AlTiIrW (F-43m); vdW-DF-C09; magnetic moment: 0.00 μB per atom
MoTeS4 (P2/m), +3% biaxial strain in the (100) plane; r2SCAN+rVV10; magnetic moment: 0.33 μB per atom
Ag3CrTe4 (P-43m); PBEsol+SOC; magnetic moment: 0.16 μB per atom
Sn2RuCo3Mn2 (Fmmm); AM05; magnetic moment: 1.13 μB per atom
NiPd2 (I4/mmm), under uniaxial strain of +1% in the [001] direction; vdW-DF-C09; magnetic moment: 0.48 μB per atom
Ce3Ni2O6 (I4/mmm); TM (remark: doubtful); magnetic moment: 0.09 μB per atom
AuCo7 (Fm-3m); r2SCAN+rVV10; magnetic moment: 1.65 μB per atom
ZnCrF6 (R-3), +2.4% uniaxial strain along [0001]; GAM; magnetic moment: 0.25 μB per atom
HfCo2Ga (Fm-3m), -3% uniaxial strain along [111]; BEEF-vdW; magnetic moment: 0.25 μB per atom [experimental value: unstrained HfCo2Ga (Fm-3m): saturation moment per atom 0.15 μB]
VPbO2H (P4/mmm), lattice parameters set to BaVO2H values; DFT-HSE06; magnetic moment: 0.40 μB per atom
In2Ni4Co2BC (I4/mmm); DFT-r2SCAN; magnetic moment: 0.24 μB per atom
MgMn2Se2Te (Imm2); TM (remark: not the ground state); magnetic moment: 1.67 μB per atom